DFT results

VTiCN [R3m], at p = 7.5 GPa by LDA -> V/N 9 Å³ per atom
MgZn2SSe2 [I-4m2] by PBEsol -> Debye temperature from elastic wave velocities 274.9 K
FrTl2NbS4 [I-42m] by PBEsol -> elastic tensor component C44 1.78 GPa
NaLiTe [P4/nmm] by PBEsol -> calculated bandgap energy 2.3 eV
Sc8Se7S5 [C2] by vdW-DF3-opt2 (remark: doubtful: it includes the strain energy of another functional's geometry) -> formation energy referenced to the Fddd phases of Sc2S3 and Sc2Se3 6.875 meV per atom
AgZrZn2 [P4/mmm] by r2SCAN -> DOS near E_F (about ±0.2 eV) 0.518 states/eV per atom, average Fermi velocity 6.146 10⁵ m/s, free-carrier plasma energy averaged over all directions 5.996 eV, Drude ħω_p (ab-plane component) 5.990 eV, unscreened plasma frequency along c 6.007 eV, ρ_0λ averaged over transport directions 9.599 10⁻¹⁶ Ω m²
BaZn2Al [R-3m] by MS2 -> DOS near E_F (about ±0.2 eV) 0.632 states/eV per atom, average Fermi velocity 5.135 10⁵ m/s
Pd5AgS [P4/mmm] by HSE06 -> frequency of the lowest Γ-point optical mode (negative values denote imaginary frequencies) 66.26 cm^-1
Cr2InB2 [Cmmm] by r2SCAN -> E_form -0.1 eV atom⁻¹
sodium hexafluorohafnate(IV) [P-31m] by r2SCAN -> frequency of the lowest Γ-point optical mode (negative values denote imaginary frequencies) 85.48 cm^-1, orientationally averaged electronic relative permittivity ε_r,∞ 2.005, mean long-wavelength refractive index 1.416, double refraction (n_e − n_o) 0.004
PdIrGe [P4/nmm] by PBEsol -> free-carrier plasma energy averaged over all directions 4.513 eV, Drude ħω_p (ab-plane component) 4.821 eV, unscreened plasma frequency along c 3.823 eV, ρ_0λ averaged over transport directions 10.85 10⁻¹⁶ Ω m², bulk resistivity × MFP, basal plane 9.932 10⁻¹⁶ Ω m², ρλ along the c-axis 13.33 10⁻¹⁶ Ω m²
Cs3RbNa4Se2Te2 [I4mm] by r2SCAN -> ε_s 8
tungsten diarsenide [P-6m2] by HSE06 -> V/N 19 Å³ per atom
ScMoN3 [Pmc21] by r2SCAN-L -> hole conductivity effective mass (directional harmonic mean) 1.117 mₑ
Ba2Cu2CoO2Se2 [I4/mmm] by r2SCAN (remark: doubtful) -> VRH shear modulus G 21.51 GPa, Hill Young's modulus E_H 58.61 GPa, elastic tensor component C11 128.2 GPa, elastic tensor component C12 32.69 GPa, elastic tensor component C13 56.20 GPa, elastic tensor component C33 94.36 GPa
Mg3HgS4 [Cmmm] by r2SCAN -> V/N 19 Å³ per atom
ZrNbSb [I4/mmm], biaxial ε_∥ = -2%, (100) plane by HSE06 -> V/N 21 Å³ per atom
ZrWMo2 [Fm-3m] by MACE-MPA-0 (machine-learned potential) -> V/N 17 Å³ per atom
TiCr3 [Immm] by r2SCAN -> DOS near E_F (about ±0.2 eV) 0.807 states/eV per atom, average Fermi velocity 3.482 10⁵ m/s
Cs3KLi2P2 [Pm] by vdW-DF (remark: doubtful) -> hole conductivity effective mass (directional harmonic mean) 2.159 mₑ
La2Ni8AlSi [Immm] by PBEsol -> bulk modulus 146 GPa
BaMgAlSn2 [I-4m2], +0.75% [001]/[100] shear strain by PBEsol -> frequency of the lowest Γ-point optical mode (negative values denote imaginary frequencies) 47.12 cm^-1
GaAl2P3 [P3m1], at p = 0.5 GPa by HSE06 -> calculated bandgap energy 2.3 eV
HfSiO4 [I-4m2] by rMS-RPBEl -> E_form -3.0 eV atom⁻¹; vs experiment: HfSiO4 (I41/amd): formation enthalpy = -2050 kJ/mol (powder, 298 K, drop solution calorimetry)
W3Nb2MoRu3Ni3 [P-1] by HSE06 -> formation energy referenced to the Pmmm phases of WMoRuNi and WNbRuNi -6.828 meV per atom
ZrSi2C3 [P3m1] by PET-OMAD-S (machine-learned potential) (remark: without LO-TO splitting) -> highest optical phonon frequency at Γ 877 cm^-1
Sc4Ga3N7 [R3m] by PBEsol -> E_form -1.2 eV atom⁻¹
2H-tungsten(IV) selenide, +3.6% [11-20]/[1-100] shear strain by mBJ+SOC -> calculated direct gap E_g,dir 1.431 eV; vs experiment: unstrained WSe2 (2H, P63/mmc): smallest direct gap = 1.73 eV
silicon(IV) oxide [I41/amd] by PBEsol on HSE06 bands with spin–orbit coupling -> one-third of the trace of the electron mobility tensor at room temperature 472.6 cm² V⁻¹ s⁻¹, basal-plane electron mobility at room temperature 465.5 cm² V⁻¹ s⁻¹, c-axis electron mobility μ_n (300 K) 486.9 cm² V⁻¹ s⁻¹; vs experiment: SiO2 (amorphous, vitreous): electron mobility = 20 cm²/(V s) (approximate value); SiO2 (phase not stated): electron mobility = 20 cm²/(V s) (300 K)
LaCu4In [F-43m] by WC -> V/N 16 Å³ per atom
ScZrSi2P2 [P4mm], at the lattice parameters of ScZrSi2As2 by r2SCAN+SOC (remark: doubtful) -> DOS near E_F (about ±0.2 eV) 0.484 states/eV per atom
double perovskite barium zinc tungstate by HSE06 -> calculated direct gap E_g,dir 4.367 eV